Computed values

compound  symmetry  system  method  remark  result  lab value
orthorhombic O8 Ti2 V1 W1  Pmmm, no. 47  -  PBEsol  -  D(E) averaged from about 0.4 eV below to about 0.4 eV above E$_F$ 0.497 states/eV per atom; spin polarization near E$_F$ 51.04 %; maximum local spin moment 1.028 μB  -
cubic Ba1 O4 Se1  F$\bar{4}$3m, no. 216  -  SevenNet-l3i5 (machine-learned potential)  -  mean atomic volume 19 Å³ per atom  Ba1 O4 Se1 (Pnma): volume = 15.63 Å³/atom (293 K, diffraction)
tetragonal Cl6 Cs1 Li1 Pb2  P4/mmm, no. 123  under 6 GPa pressure  HSE06@PBE  -  computed E$_g$ (direct) 2.976 eV  -
GaN  P-6m2  -  optB88-vdW  -  minimum optical phonon frequency ω$_{min}$ at the Γ point (imaginary modes negative) -83.28 cm⁻¹  -
tetragonal Al5 As1 P4  I$\bar{4}$, no. 82  using the Al$_5$P$_4$Sb cell parameters  GFN1-xTB (tight binding)  without LO-TO splitting  highest Γ-point phonon frequency 384 cm⁻¹  -
Ga2PAs  P3m1  +1.6% uniaxial strain along [0001]  GFN1-xTB (tight binding)  -  energy difference ΔE with respect to the unstrained lattice 2.189 meV atom⁻¹; longitudinal stress in uniaxial tension (+) or compression (−) 1.866 GPa  -
ScGaN2  P4/mmm  -  PBEsol  -  computed bandgap energy 0.0 eV  -
trigonal Ga3 In1 Te4  P3m1, no. 156  -  PET-MAD-S 1.6+D3(BJ) (machine-learned potential)  -  minimum optical phonon frequency ω$_{min}$ at the Γ point (imaginary modes negative) 11.35 cm⁻¹  -
tetragonal Nd2 Ni1 O4  I4/mmm, no. 139  +1% (110) biaxial strain  PBEsol  -  net magnetization 0.8 Bohr magnetons per atom  -
K5AuCSe  R3m  -  SevenNet-0 (machine-learned potential)  without LO-TO splitting  highest Γ-point phonon frequency 508 cm⁻¹  -
rhombohedral Ge1 Sn3 Te4  R3m, no. 160  +2.4% (10$\bar{1}$0) biaxial strain  PET-OMat-S (machine-learned potential)  -  mean atomic volume 33 Å³ per atom  -
trigonal Al5 N6 Sc1  P3m1, no. 156  -  PBEsol  -  minimum optical phonon frequency ω$_{min}$ at the Γ point (imaginary modes negative) 86.47 cm⁻¹; average high-frequency dielectric constant 5.088; n$_∞$ (orientational average) 2.256; n$_e$ − n$_o$ 0.004  -
monoclinic O6 Si2 Sn1  C2, no. 5  -  PET-OMat-S (machine-learned potential)  -  mean atomic volume 15 Å³ per atom  -
tetragonal Co1 Cu2 Ni1  P4mm, no. 99  -1.2% (001) biaxial strain  PBEsol  -  D(E) averaged from about 0.2 eV below to about 0.2 eV above E$_F$ 0.711 states/eV per atom; Fermi-surface average of v$_F$ 3.512 10⁵ m/s; spin polarization near E$_F$ -48.97 %; maximum local spin moment 1.552 μB  -
rock-salt AgCl  Fm$\bar{3}$m, no. 225  +2.25% shear deformation between [110] and [001]  PET-OMAD-S (machine-learned potential)  -  energy difference ΔE with respect to the unstrained lattice 0.156 meV atom⁻¹; stress in shear 0.110 GPa  -
orthorhombic Ge2 Si2 Ti1 V1  F222, no. 22  -  AM05  -  mean atomic volume 14 Å³ per atom  -
cubic Ru1 Si1  P2$_1$3, no. 198  using the CoSi cell parameters  PET-OMAD-S (machine-learned potential)  -  Voigt–Reuss–Hill shear modulus 195.0 GPa; E$_{VRH}$ 523.4 GPa; elastic stiffness c11 814.0 GPa; elastic stiffness c12 422.1 GPa; elastic stiffness c44 194.3 GPa; ν$_H$ 0.342  -
trigonal Cd4 Pb2 S5 Te1  P3m1, no. 156  -  PBE  doubtful  average high-frequency dielectric constant 7.301; n$_∞$ (orientational average) 2.702  -
tetragonal C1 Cd2 Na4 S2  P4/mmm, no. 123  -  PBE  -  mean atomic volume 21 Å³ per atom  -
tetragonal Cd1 Mg1 Te2  I$\bar{4}$2d, no. 122  -  PBEsol  -  formation energy -0.6 eV per atom  -
trigonal Al1 Ge1 H1 Sr1  P3m1, no. 156  -  PBEsol  -  mean atomic volume 19 Å³ per atom  -
Hf2 S1 Se3  -  2D sheet  PBEsol  -  E$_{vac}$ − E$_{CBM}$ 5.1 eV  -
tetragonal Al2 B3 Sb5  I$\bar{4}$m2, no. 119  +0.5% (001) biaxial strain  PBE  -  length of lattice vector a 3.986 Å; c lattice constant 28.91 Å; D$_{calc}$ 5.027 g/cm3; mean NN distance 2.415 Å; shortest Al–neighbor distance in the first coordination shell 2.626 Å; longest Al bond length in the first coordination shell 2.627 Å  -
orthorhombic Mo1 Ni2 Ru1  Pmmm, no. 47  -  MACE-MPA-0 (machine-learned potential)  -  formation energy 0.1 eV per atom  -
CdI2-type PtSe$_2$  -  -  r2SCAN+D3(BJ)  doubtful: it relaxed to a cell whose proportions differ from the given one's by over 8%; without LO-TO splitting  highest Γ-point phonon frequency 229 cm⁻¹  -
cubic Ga1 Mg3 N1  Pm$\bar{3}$m, no. 221  -  PBE  -  formation energy -0.4 eV per atom  -
orthorhombic Co1 Fe1 Mn1 Ni1  Pmmm, no. 47  -  PBEsol  -  formation energy 0.0 eV per atom  -
MnZn4S5  P3m1  -2.4% biaxial strain in the (11-20) plane, other dimensions held  PBE  -  mean NN distance 2.325 Å; shortest Mn–neighbor distance in the first coordination shell 2.360 Å; longest Mn bond length in the first coordination shell 2.371 Å  -
cubic Au1 Cs1  Pm$\bar{3}$m, no. 221  -  LDA  -  mean atomic volume 33 Å³ per atom  volume = 38.60 Å³/atom (293 K, diffraction)
hexagonal Mg2 S1 Se1  P6$_3$mc, no. 186  -  PBEsol  -  formation energy -1.3 eV per atom  -
Mo1 Se2  -  2D sheet, uniaxial strain ε$_{yy}$ = -1.2%, y in-plane and ⊥ shortest lattice vector  PBE  -  directionally averaged hole effective mass (harmonic mean) 0.648 mₑ; energy difference ΔE with respect to the unstrained lattice 1.437 meV atom⁻¹; σ$_{2D}$ (uniaxial, tensile positive) -1.284 N/m  -
MgAgP  Pnma  +3% biaxial strain in the (001) plane, other dimensions held  CHGNet 0.3.0+D3(BJ) (machine-learned potential)  without LO-TO splitting  highest Γ-point phonon frequency 264 cm⁻¹  -